Computed values

formula; space group; system; method; remark; result; experimental value
ordered Sc0.625Al0.375N; P-4; neutral point defect v_Sc (site 2 of 4), simulation box of 32 atoms; HSE06; doubtful: the cell, or its vacuum, may be too small for this result; "computed largest Eg near the Fermi energy 1.460 eV; computed highest occupied to lowest unoccupied eigenvalue gap 0.000 eV"; -
ordered InP0.4As0.2Sb0.4; Cm; neutral point defect v_In (next to 2 As and 2 P), simulation box of 30 atoms; HSE06; -; "computed largest Eg near the Fermi energy 0.427 eV; computed highest occupied to lowest unoccupied eigenvalue gap 0.000 eV"; -
InTeI; C2/m; Se substituting for I, 1 in 12; r2SCAN+D3(BJ); -; "computed largest Eg near the Fermi energy 0.848 eV; computed highest occupied to lowest unoccupied eigenvalue gap 0.441 eV"; -
Zn6S5Se; C2; neutral point defect v_S (site 2 of 3), simulation box of 36 atoms; PBEsol+D3(BJ); -; "computed largest Eg near the Fermi energy 1.943 eV; computed highest occupied to lowest unoccupied eigenvalue gap 1.943 eV"; -
Mg3Cd3Se4Te2; P1; neutral point defect v_Mg (site 1 of 3), simulation box of 24 atoms; vdW-DF2; doubtful: the moment doesn't fit the electron count, so bands are partly filled on this k-mesh; "computed largest Eg near the Fermi energy 1.192 eV; computed highest occupied to lowest unoccupied eigenvalue gap 0.000 eV"; -
CaY2Se4; P2/m; point defect P_Se (5-fold site), 1 out of 16; r2SCAN; -; "computed largest Eg near the Fermi energy 1.191 eV; computed highest occupied to lowest unoccupied eigenvalue gap 0.246 eV"; -
Ag2BiAlS4; Pmn21; -; HSE06; -; "computed largest Eg near the Fermi energy 2.035 eV; computed highest occupied to lowest unoccupied eigenvalue gap 2.035 eV"; -
MgPb5S2Se4; P-1; -; PBEsol; -; "computed largest Eg near the Fermi energy 0.502 eV; computed highest occupied to lowest unoccupied eigenvalue gap 0.502 eV"; -
ordered Cd0.5Zn0.5S; I-4m2; point defect Se_S (next to 2 Cd and 2 Zn), 1 out of 16; MS-B86bl; -; "computed largest Eg near the Fermi energy 1.665 eV; computed highest occupied to lowest unoccupied eigenvalue gap 1.665 eV"; -
SrRuFeO6; P312; -; r2SCAN; -; "computed largest Eg near the Fermi energy 0.263 eV; computed highest occupied to lowest unoccupied eigenvalue gap 0.263 eV"; -
Sc3In3AlN7; R3m; neutral point defect Sc_In (site 2 of 3), simulation box of 42 atoms; evGW0@r2SCAN; -; "computed largest Eg near the Fermi energy 2.247 eV; computed highest occupied to lowest unoccupied eigenvalue gap 2.247 eV"; -
NbSe2Cl2; P-1; -; optB88-vdW; -; "computed largest Eg near the Fermi energy 0.987 eV; computed highest occupied to lowest unoccupied eigenvalue gap 0.987 eV"; -
HgZnTe2; C222; neutral Te-on-Zn antisite (site 2 of 2), 24-atom cell; HSE06; -; "computed largest Eg near the Fermi energy 0.665 eV; computed highest occupied to lowest unoccupied eigenvalue gap 0.665 eV"; -
Zn4P6N12S; I-43m; point defect As_P, 1 out of 12; HSE06; -; "computed largest Eg near the Fermi energy 5.662 eV; computed highest occupied to lowest unoccupied eigenvalue gap 5.662 eV"; -
TaTe2H; R3m; point defect Bi_Te (site 2 of 2), 1 out of 32; optPBE-vdW; -; "computed largest Eg near the Fermi energy 0.892 eV; computed highest occupied to lowest unoccupied eigenvalue gap 0.000 eV"; -
Mg2Cd3S5; R3m; neutral S vacancy (site 4 of 5), 30-atom cell; HSE06; -; "computed largest Eg near the Fermi energy 2.307 eV; computed highest occupied to lowest unoccupied eigenvalue gap 2.307 eV"; -
Sr4Zn3F14; P-62m; -; sX-LDA; -; "computed largest Eg near the Fermi energy 7.957 eV; computed highest occupied to lowest unoccupied eigenvalue gap 7.957 eV"; -
LaSc2BiO6; Pmm2; neutral F interstitial, 30-atom cell; HSE06; -; "computed largest Eg near the Fermi energy 3.001 eV; computed highest occupied to lowest unoccupied eigenvalue gap 1.002 eV; total spin magnetic moment of the cell 1 Bohr magnetons; maximum atom-resolved spin moment 0.178 Bohr magnetons"; -
Mg3S2Se; Cc; neutral point defect Se_Mg (site 1 of 3), simulation box of 48 atoms; DD-RSH-CAM; -; "computed largest Eg near the Fermi energy 3.342 eV; computed highest occupied to lowest unoccupied eigenvalue gap 3.342 eV"; -
Sn5S6Se4; P-3m1; neutral S vacancy (site 2 of 3), 45-atom cell; RS-DDH; -; "computed largest Eg near the Fermi energy 1.292 eV; computed highest occupied to lowest unoccupied eigenvalue gap 1.292 eV"; undoped SnS1.2Se0.8 (alloy, P-3m1): optical gap 1.71 eV (300 K, piezoreflectance)
Ba3SiO5; P-43m; -; evGW0@r2SCAN; -; "computed largest Eg near the Fermi energy 4.446 eV; computed highest occupied to lowest unoccupied eigenvalue gap 4.446 eV"; -
LiSnBr3; P-1; point defect S_Br (next to 1 Li), 1 out of 18; LDA; -; "computed largest Eg near the Fermi energy 1.662 eV; computed highest occupied to lowest unoccupied eigenvalue gap 0.102 eV"; -
Ga7P3As4; R3m; -; HSE12s; -; "computed largest Eg near the Fermi energy 1.738 eV; computed highest occupied to lowest unoccupied eigenvalue gap 1.738 eV"; -
chalcopyrite ZnSiP2; I-42d; -; HSE06; -; "computed largest Eg near the Fermi energy 2.006 eV; computed highest occupied to lowest unoccupied eigenvalue gap 2.006 eV"; band gap 2.05 eV (chalcopyrite, single crystal, 298 K, approximate value)
GaB3N3P; P3m1; point defect S_N (next to 1 B), dopant: S, 3.7%; HSE06; -; "computed largest Eg near the Fermi energy 1.430 eV; computed highest occupied to lowest unoccupied eigenvalue gap 0.000 eV"; -
HfSn2Se6; P-3m1; neutral point defect v_Se (site 1 of 3), simulation box of 36 atoms; HISS; doubtful: the moment doesn't fit the electron count, so bands are partly filled on this k-mesh; "computed largest Eg near the Fermi energy 0.464 eV; computed highest occupied to lowest unoccupied eigenvalue gap 0.000 eV; total spin magnetic moment of the cell 1.5 Bohr magnetons; maximum atom-resolved spin moment 0.160 Bohr magnetons"; -
ordered GeS0.5Se0.25Te0.25; R3m; -; GW (G0W0 from r2SCAN); -; "computed largest Eg near the Fermi energy 0.461 eV; computed highest occupied to lowest unoccupied eigenvalue gap 0.461 eV"; -
ordered AgSn0.5Si0.5Te2; Fmm2; neutral point defect Sn_i, simulation box of 32 atoms; HSE06; -; "computed largest Eg near the Fermi energy 0.622 eV; computed highest occupied to lowest unoccupied eigenvalue gap 0.622 eV"; -
ZrTeHI; -; point defect Se_Te in a sheet, 1 out of 9; HSE06; -; "computed largest Eg near the Fermi energy 2.337 eV; computed highest occupied to lowest unoccupied eigenvalue gap 2.337 eV"; -
β-CuCNS; P63mc; point defect Zn_Cu, 1 out of 8; LDA; -; "computed largest Eg near the Fermi energy 1.306 eV; computed highest occupied to lowest unoccupied eigenvalue gap 0.000 eV"; undoped CuCNS (P63mc): band gap 3.6 eV
ordered LiInS0.5Te1.5; C2; neutral point defect v_In, simulation box of 32 atoms; HSE06; -; "computed largest Eg near the Fermi energy 1.070 eV; computed highest occupied to lowest unoccupied eigenvalue gap 1.070 eV; total spin magnetic moment of the cell 1 Bohr magnetons; maximum atom-resolved spin moment 0.295 Bohr magnetons"; -
K2CdSnS4; C2; point defect I_S (site 2 of 2), dopant: I, 25%; rVV10; doubtful: the moment doesn't fit the electron count, so bands are partly filled on this k-mesh; "computed largest Eg near the Fermi energy 0.961 eV; computed highest occupied to lowest unoccupied eigenvalue gap 0.000 eV"; undoped K2CdSnS4 (monoclinic): band gap 2.2 eV